Simulation summary

[r2SCAN+rVV10] NaTe2 (space group #58): volume = 32.2 Å³ per atom
[DFT (r2SCAN)] Nb3Ge2 (space group P4/mbm): density = 8.41 g/cm³, energy above competing phases = 42 meV/atom, cohesive energy = 5.89 eV/atom, states at Fermi level = 0.61 per eV per atom
[DFT (r2SCAN)] kagome iron monostannide: volume = 18.4 Å³ per atom [experimental value: volume 18.15 Å³/atom (diffraction)]
[r2SCANh] VBiBa2O6 (space group #36): energy of formation = -2.64 eV per atom
[r2SCAN+U] lanthanum vanadite (LaVO3) (space group #62): shear modulus = 87 GPa, Young's modulus = 224 GPa
[DFT (r2SCAN)] Mo2Sc2MnO12(100) (space group #60): ionization potential = 7.13 eV
[DFT (PBEsol)] Os4Ti3Ge (space group #229): volume = 14.1 Å³ per atom
[DFT (r2SCAN)] CdZr2C (space group #194): energy of formation = -0.63 eV per atom
[DFT (PBEsol)] Nb29N49 (space group #8): volume = 13.0 Å³ per atom
[hybrid DFT (HSE06)] ZnCuLiGeS4 (space group #82): calculated least direct gap = 2.69 eV, calculated band gap with spin-orbit coupling = 2.69 eV, density = 3.61 g/cm³, energy above competing phases = 8 meV/atom
[DFT (r2SCAN)] In7Au8PbSe16 (space group #81): volume = 29.2 Å³ per atom
[the study of doping limits (r2SCAN, against HSE06's band edges)] ScSe2 (space group C2/m): n-type doping limit below the conduction-band bottom = 0.05 eV